- chalcopyrite copper aluminum ditelluride: HSEsol (remark: without LO-TO splitting) highest optical phonon frequency at Γ 330 cm-1
- P2 Pd3 Sr1 (space group C2/m, #12), (001) surface plane: DFT (r2SCAN) work function 2.11 eV
- Sb1 V3 (space group Pm-3m, #221): DFT (r2SCAN) calculated density 7.60 g/cc, energy above the convex hull of competing phases 130 meV atom⁻¹, E_coh 4.29 eV atom⁻¹, DOS(E_F) 0.34 per eV per atom
- Al4 Fe3 Mn1 (space group P4/mmm, #123), (103) surface plane: DFT (r2SCAN) work function 4.50 eV
- Nb2Si (space group I4/mcm), (103) surface: DFT (r2SCAN) work function 3.93 eV
- As1 Te1 Y1 (space group Pnma, #62): DFT (r2SCAN) modulus of rigidity (G) 46 GPa, Young's modulus 112 GPa
- K1 Tb1 Te3 Zn1 (space group Cmcm, #63): r2SCAN+rVV10 calculated density 5.51 g/cc, energy above the convex hull of competing phases 15 meV atom⁻¹
- ZrCoBi (space group F-43m): hybrid DFT (HSE06) calculated E_g^dir 2.27 eV
- D019 Fe3Sn (space group P63/mmc): DFT (r2SCAN) second-highest principal plasma energy divided by the highest 0.88, solar-weighted absorptance of a planar surface 40 %, plasmonic FOM (−Re ε/Im ε) at 1064 nm 0.78, reflectance (1064 nm) 72 %, variation of reflectance R with polarisation at 1064 nm 4 points
- In1 Sr3 (space group P63/m, #176): DFT (r2SCAN) bulk modulus 17 GPa
- N3 Sc2 Ti1 (space group I4/mmm, #139): DFT (r2SCAN) bulk modulus 235 GPa
- Ta5Ga2C3 (space group R-3m): Ziman's formula (on r2SCAN's electron-phonon coupling, with PBEsol's spin-orbit correction) (1/ρ)(dρ/dT) of the phonon-limited resistivity at 300 K in r2SCAN with any SOC correction 0.395 % per K
- K1 O6 Te2 Y1 (space group Pnma, #62): DFT (r2SCAN) formation energy from the elements -2.04 eV atom⁻¹
- MgZr4O9 (space group P4/n): hybrid DFT (HSE06) formation energy from the elements -3.30 eV atom⁻¹
- TmGaO3 (space group Pnma): DFT (r2SCAN) mean atomic volume 10.7 Å³ per atom
- brannerite-type ZnV2O6 (space group C2/m): r2SCAN+U calculated E_g^dir 2.67 eV [experimental value: smallest direct gap = 2.6 eV (powder, diffuse reflectance)]
- As3 Fe4 Ge1 (space group Pm, #6): DFT (r2SCAN) modulus of rigidity (G) 73 GPa, Young's modulus 169 GPa
- Ba2 Co1 O4 (space group P21/c, #14): r2SCAN+U modulus of rigidity (G) 31 GPa, Young's modulus 81 GPa
- Nb2 O9 Sr4 (space group P63/m, #176): r2SCANh calculated band gap E_g 5.26 eV
- P4 Se1 Y5 (space group Immm, #71): DFT (r2SCAN) formation energy from the elements -1.97 eV atom⁻¹
- B2 La3 N3 Ni2 (space group I4/mmm, #139): DFT (PBEsol) logarithmic average phonon frequency ω_log 27.4 meV, defect-free London length λ_L 56 nm, intrinsic coherence length ξ_0 462 nm, superconducting gap variation over the Fermi surface 90 %, twice the first moment of the Eliashberg function α²F(ω) 647 meV²
- RbIn2Sn2 (space group I4/mmm): a learned potential, harmonic, on a structure that the potential relaxed and DFT didn't frequency of the softest zone-centre optic mode with a machine-learning interatomic potential (negative when imaginary) 42 cm-1, ML-potential frequency of the top Gamma-point phonon excluding the LO shift 164 cm-1, MLIP-predicted frequency of the softest cell-doubling mode (negative for an unstable mode) 32 cm-1, largest imaginary phonon frequency from a machine-learning potential (given as negative, 0 if none) 0 cm-1, maximum phonon frequency (machine-learning potential) 169 cm-1, MLIP-predicted mean phonon wavenumber 88 cm-1
- zinc-blende beryllium sulfide: time-dependent r2SCAN position of the main maximum of −Im(1/ε) in TD-DFT 21.5 eV
- hafnium germanate (space group I41/a, #88): r2SCAN+rVV10 formation energy from the elements -2.90 eV atom⁻¹
- gallium(II) sulfide (space group R-3m, #166): DD-r2SCANH with spin-orbit coupling DD-r2SCANH minimum direct gap minus fundamental gap 0.20 eV
- S1 Se3 Zn4 (space group R3m, #160): r2SCAN+rVV10 calculated density 5.09 g/cc, energy above the convex hull of competing phases 9 meV atom⁻¹, E_coh 3.09 eV atom⁻¹
- samarium(III) telluride (space group Pnma, #62): hybrid DFT (HSE06) (remark: k-mesh untested) phonon thermal conductivity along a at 300 K from the BTE with HSE06 force constants 1.54 W/mK, b-axis lattice thermal conductivity at 300 K (HSE06, phonon BTE) 2.21 W/mK, HSE06 κ_ph(300 K) along the crystallographic c axis from the Peierls–Boltzmann equation 1.35 W/mK, direction-averaged LTC in the isotopically pure limit at 300 K (phonon BTE at the HSE06 level) 1.73 W/mK, HSE06 BTE lattice thermal conductivity κ_L in the best-conducting direction at 300 K 2.21 W/mK
- barium zirconium borate (space group R-3c, #167), temperature: 300, mass of: Zr, mass: 178.5: Boltzmann equation in the hybrid HSE06, with Zr's mass set to 178.5 relative coherence contribution to the lattice thermal conductivity at 300 K (BTE, HSE06, mass of one element modified) 14.90 %, HSE06-BTE ratio of four-phonon to total scattering for heat-conducting modes at T = 300 K, with the mass of one atomic species altered 27.0 %, MFP above which phonons carry half of the heat at 300 K (HSE06 Boltzmann transport, mass of one element altered) 8.9 nm, κ_L along a at 300 K (HSE06 BTE, one element's mass changed) 2.37 W/mK, b-axis lattice thermal conductivity κ_lat at 300 K with mass substitution on one element (HSE06, phonon BTE) 2.37 W/mK, κ_ph parallel to c at 300 K from the Peierls–Boltzmann equation at the HSE06 level, with one element assigned a different mass 1.85 W/mK
- Mg1 Mo3 S4 (space group P-1, #2): DFT (r2SCAN) magnetic moment 0.00 μ_B/atom
- Ni9 Tc7 (space group I4/mmm, #139): DFT (r2SCAN) bulk modulus 253 GPa
- Al1 S6 Tb3 (space group Cmc21, #36): hybrid DFT (HSE06) (remark: 4f levels left out) calculated E_g^dir 3.14 eV
- As2OSe2 (space group P-1): phonons at Γ and the response to a field (r2SCAN+rVV10) static permittivity entered in the AMSET transport calculation 16.3, effective phonon energy for polar optical scattering 28 meV